formula, space group, system, observed, theory, remark, result
(100) Ga5NAs4 surface, "Imm2, No. 44", film thickness 7.7 Å, -, DFT-PBEsol, -, E_surf 0.58 J/m²
GaAl4NAs4, "Cm, No. 8", "point defect Be_Al (site 1 of 4), x_Be = 3.57%", -, hybrid DFT (HSE06), -, computed width of the largest electronic gap close to EF 1.030 eV; computed ε(lowest unoccupied) − ε(highest occupied) 0.000 eV
rock-salt RbBr, -, "point defect O_Br, 1 out of 16", -, DFT-PBEsol, -, total spin moment ms of the cell 1 Bohr magnetons; max. atomic spin moment ms 0.964 Bohr magnetons
magnesium copper phosphide Mg2Cu3P, "P63/mmc, No. 194", "(10-10) surface plane, film thickness 8.6 Å", -, hybrid DFT (HSE06), doubtful: it includes the strain energy of another functional's geometry, E_surf 1.02 J/m²
scandium selenide Sc2Se3, "R-3, No. 148", -, Sc2Se3 (Fddd): band gap 2.13 eV, HISS, -, computed width of the largest electronic gap close to EF 2.287 eV; computed ε(lowest unoccupied) − ε(highest occupied) 2.287 eV
Pt-In compound Pt2In3, "P-3m1, No. 164", "point defect As_Pt, 1 out of 12", -, DFT (LDA), -, DOS near EF (about ±0.4 eV) 0.295 states/eV per atom
Ti2ZnN, P63/mmc, "Bi substituting for Zn, 1 in 8", -, PET-MAD-S 1.6 (machine-learned potential), -, ΔE_sub -0.04 eV
RuAl2, Fddd, "Ga substituting for Al, 1 in 32", -, DFT-PBEsol, -, ΔE_sub 0.33 eV
rubidium palladium platinum oxide Rb2PdPtO4, "Pm, No. 6", "neutral point defect V_O (site 1 of 2), 32 atoms per supercell, pure elements as reference", -, SevenNet-l3i5 (machine-learned potential), -, ΔEf 2.43 eV
ReO3-type CaZrF6, -, -, -, DFT (LDA), -, mean atomic volume 18.5 Å3/atom
LiGaPb2O6, P-31m, "(10-10) surface, 9.3 Å film", -, DFT (r2SCAN), -, mean nearest-neighbour distance 1.934 Å; slab thickness between the outermost nuclei 8.529 Å; shortest nearest-neighbor distance 1.882 Å
indium aluminum carbide InAl2C, "P63/mmc, No. 194", "point defect Ga_In, 1 out of 8", -, WC, -, DOS near EF (about ±0.4 eV) 0.178 states/eV per atom
potassium silver fluoride KAgF5, "C2/m, No. 12", "(100) surface plane, film thickness 12.7 Å", -, hybrid DFT (HSE06), -, workfunction 9.27 eV
Sr-Pd-Ga compound Sr2Pd2Ga, "Fdd2, No. 43", -, -, DFT-PBEsol, -, Debye temperature from elastic constants 228.1 K
calcium lead tin oxide Ca2PbSnO6, -, "slab model of the (010) surface, film thickness ~12 Å, plane indexed on the ordered lattice, S replacing the outermost O atoms", -, hybrid DFT (HSE06), -, computed electronic band gap 1.98 eV
Hf-Co-Al compound HfCo3Al2, "P-3m1, No. 164", "point defect Zn_Co (next to 4 Al and 4 Hf), 1 out of 18", -, hybrid DFT (HSE06), doubtful: it includes the strain energy of another functional's geometry, ΔE_sub 0.30 eV
CaMg2CdTe2Se2, "I4/mmm, No. 139", -, -, DFT (r2SCAN), doubtful: the cell and its end members may not have kept one structure, enthalpy of mixing ΔH_mix from the I4/mmm end members CaMg2CdSe4 and CaMg2CdTe4 26.76 meV atom⁻¹
SrNbNO2, "P4mm, No. 99", "point defect Si_N, 1 out of 8", "undoped SrNbNO2 (perovskite, I4/mcm): band gap 1.8 eV (powder, UV-vis diffuse reflectance spectroscopy)", hybrid DFT (HSE06), -, computed width of the largest electronic gap close to EF 1.040 eV; computed ε(lowest unoccupied) − ε(highest occupied) 0.000 eV
lithium rhodium gallium oxide LiRh4GaO8, "F-43m, No. 216", -, -, DFT (r2SCAN), -, a-axis lattice constant 8.472 Å
chromium titanium zirconium nitride CrTiZrN3, "I4mm, No. 107", -, -, HISS, -, max. atomic spin moment ms 2.982 Bohr magnetons
CdHg2Zn2Se5, Imm2, "(010) surface, 8.3 Å film", -, hybrid DFT (HSE06), -, electron affinity 4.26 eV
palladium nickel silicide PdNi2Si2, "P4/mbm, No. 127", -, -, DFT (r2SCAN), -, a-axis lattice constant 6.539 Å; cell length c 2.782 Å
Bi5S7, C2/m, -, -, DFT (r2SCAN), -, DOS near EF (about ±0.4 eV) 0.297 states/eV per atom
scandium zirconium phosphide ScZrP2, "R-3m, No. 166", "(11-20) surface plane, film thickness 3.7 Å", -, DFT (r2SCAN), -, E_surf 1.48 J/m²